[GFN1-xTB (tight binding)] ZrTi3O8 (P1), -1% biaxial strain in the (001) plane (remark: doubtful: it relaxed to a cell whose proportions differ from the given one's by over 8%): V/N = 11.2 Å^3/atom
[MACE-MPA-0 (machine-learned potential)] GeSi2N4 (Cc, no. 9), -3% biaxial strain parallel to (001): V/N = 9.9 Å^3/atom
[GGA-PBEsol] TaO (Pm-3m, no. 221): V/N = 12.3 Å^3/atom; vs observed: TaO (Fm-3m): volume 10.50 Å³/atom (diffraction)
[SevenNet-l3i5 (machine-learned potential)] TeMoO6 (P21/m, no. 11): V/N = 14.3 Å^3/atom
[MACE-MPA-0 (machine-learned potential)] ScGaLa2O6 (P4/mmm, no. 123): V/N = 12.7 Å^3/atom
[LAK] cubic InP (F-43m, no. 216): V/N = 26.7 Å^3/atom; vs observed: volume 25.03 Å³/atom (diffraction)
[LAK] NbTaSe8 (P422, no. 89): V/N = 23.8 Å^3/atom
[GGA-PBE] In3BP2As2 (Pm, no. 6): V/N = 24.0 Å^3/atom
[LDA] Cd3Zn3STe5 (Cm), -1.5% biaxial strain in the (001) plane: V/N = 28.2 Å^3/atom
[GGA-PBEsol] HfN (P63/mmc, no. 194) (remark: doubtful): V/N = 11.4 Å^3/atom; vs observed: HfN (Fm-3m): volume 11.53 Å³/atom (diffraction)
[GGA-PBEsol] Cd5LiO3F5 (R3m, no. 160): V/N = 14.9 Å^3/atom
[optB86b-vdW] diamond-cubic Ge (Fd-3m, no. 227): V/N = 23.9 Å^3/atom; vs observed: volume 22.63 Å³/atom (298 K, diffraction)
[RPBE] CuAgRbBr4 (P42/mmc, no. 131), +1% biaxial strain parallel to (100): V/N = 37.8 Å^3/atom
[GGA-PBEsol] L12 Co3Ti (Pm-3m, no. 221): V/N = 11.1 Å^3/atom; vs observed: volume 11.38 Å³/atom (diffraction)
[GGA-PBE] GaP (R-3m), +2.4% biaxial strain in the (0001) plane: V/N = 22.3 Å^3/atom; vs observed: unstrained GaP (F-43m): volume 20.24 Å³/atom (diffraction)
[GGA-PBEsol] CdHgTe2 (P-4m2): V/N = 34.4 Å^3/atom
[LDA] Zn3SnO4 (P3m1, no. 156), pressure: 8 GPa: V/N = 12.1 Å^3/atom
[r²SCAN] NaLiS2 (P3m1): V/N = 19.4 Å^3/atom
[GGA-PBEsol] B1 CsCl: V/N = 41.1 Å^3/atom; vs observed: volume 43.24 Å³/atom (diffraction)
[GGA-PBE] NiCo2Ti3Si3 (Amm2, no. 38), +0.75% biaxial strain parallel to (001): V/N = 13.2 Å^3/atom
[GGA-PBEsol] Zn2AuHf3 (P-3m1, no. 164), under uniaxial strain of +1% in the [0001] direction: V/N = 18.0 Å^3/atom
[PET-OMat-S (machine-learned potential)] Mn (Im-3m, no. 229) (remark: not the ground state): V/N = 11.3 Å^3/atom; vs observed: Mn (I-43m): volume 12.20 Å³/atom (diffraction)
[PET-OMat-S (machine-learned potential)] Sn3Se4Te2 (C2/m), at 1.5 GPa: V/N = 27.5 Å^3/atom
[PET-OMat-S (machine-learned potential)] AlWRu (I4mm), at 16 GPa: V/N = 13.7 Å^3/atom